First-principles data

Calculations on TaAuCu [P4/nmm, no. 129] with PET-OMat-S (machine-learned potential) yield a volume of 16 Å³/atom.
With PBEsol, we obtain for ordered Ga<sub>2</sub>Si<sub>0.75</sub>Ge<sub>0.25</sub>O [C2, no. 5] a volume of 17 Å³/atom.
Calculations on BaBe₂ZnB₂O₆F₂ [P-3, no. 147] (under 8 GPa) with r²SCAN yield a volume of 9 Å³/atom.
Calculations on RbCuC<sub>2</sub> [P4<sub>2</sub>/mmc, no. 131] with r2SCAN+rVV10 yield a volume of 24 Å³/atom. Experimentally, it has a volume of 25.13 Å³/atom (diffraction).
With HSE06, we obtain for BeAg₂SiS₄ [C2] (I4̄ configuration) a volume of 19 Å³/atom.
Calculations on PbSn<sub>2</sub>Cd<sub>2</sub>Te<sub>5</sub> [I4mm, no. 107] with PBEsol yield a volume of 30 Å³/atom.
With r²SCAN, we obtain for Cs<sub>2</sub>InH<sub>5</sub> [P4/mmm, no. 123] a volume of 22 Å³/atom.
With r²SCAN, we obtain for MgGa<sub>2</sub>Te<sub>4</sub> [Ama2, no. 40] a volume of 33 Å³/atom.